tetragonal Cl2LaNpO2 (space group P4mm) was studied in HSE06, where its calculated Eg equals 2.71 eV.
Within GW (G₀W₀@r2SCAN), CaBeB2O5 (space group P21/c) is found to have a calculated Eg of 9.14 eV.
Within HSE06, orthorhombic tantalum palladium telluride (Ta2PdTe5) (space group Cmcm) is found to have a calculated Eg of 0.00 eV.
monoclinic thallium terbium scandium telluride (Tl2TbScTe4) (space group P2/m) was studied in HSE06 (remark: 4f levels left out), where its calculated Eg equals 0.62 eV.
Within HSE06, triclinic C32H26CuN8O10 (space group P-1) is found to have a calculated Eg of 3.76 eV.
cubic ordered RbMg0.5Zn0.5F3 (space group Fm-3m) was studied in HSE06, where its calculated Eg equals 8.25 eV.
Within r2SCAN+rVV10, monoclinic C3H18ClLaNO13P3 (space group Cc) is found to have a calculated Eg of 6.12 eV.
Within r²SCAN, monoclinic calcium nickel nitride (Ca2NiN2) (space group C2/m) is found to have a calculated Eg of 0.00 eV.
triclinic C22H24O8 (space group P-1) was studied in r2SCAN+rVV10, where its calculated Eg equals 3.20 eV.
hexagonal cesium sodium osmium oxide (Cs3NaOs2O9) (space group P63/mmc) was studied in HSE06, where its calculated Eg equals 0.91 eV.
Within HSE06, rhombohedral C8H24O12Si8 (space group R-3) is found to have a calculated Eg of 7.44 eV.
Within HSE06, C7H9N2O4P (space group P-1) is found to have a calculated Eg of 4.63 eV.
Within r²SCAN, tetragonal intermetallic ZrRh5Ga4 (space group P4/mmm) is found to have a calculated Eg of 0.00 eV.
Within r²SCAN, ErSi2 (space group I41/amd) (remark: 4f levels left out) is found to have a calculated Eg of 0.00 eV.
Within r²SCAN, monoclinic intermetallic Sr4Mg3Zn2 (space group C2/m) is found to have a calculated Eg of 0.00 eV.
Within HSE06, monoclinic lithium cerium plutonium sulfide (Li2CePuS4) (space group P2/m) is found to have a calculated Eg of 1.99 eV.
Within HSE06, Li2YNpS4 (space group P2/m) is found to have a calculated Eg of 1.80 eV.
tetragonal CdCl6GeMg (space group P42nm) was studied in HSE06, where its calculated Eg equals 4.26 eV.
Ni3Sb2 (space group Ibam) was studied in HSE06, where its calculated Eg equals 0.00 eV.
Within HSE06, rhombohedral sodium thallium lanthanum chloride (Na2TlLaCl6) (space group R3) is found to have a calculated Eg of 5.45 eV.
Within HSE06, monoclinic cesium thallium lead fluoride (Cs2TlPb2F7) (space group C2/m) is found to have a calculated Eg of 4.09 eV.
Within r²SCAN, tetragonal uranium copper silicide (UCu2Si2) (space group I4/mmm) is found to have a calculated Eg of 0.00 eV. Measurements on UCu2Si2 (I4/mmm) find a band gap of 0 eV (a metal, no gap).
tetragonal yttrium chromium silver carbide (Y2CrAgC) (space group P4/mmm) was studied in r²SCAN, where its calculated Eg equals 0.00 eV.
Within r²SCAN, Y2CTe (space group R3m) is found to have a calculated Eg of 0.00 eV.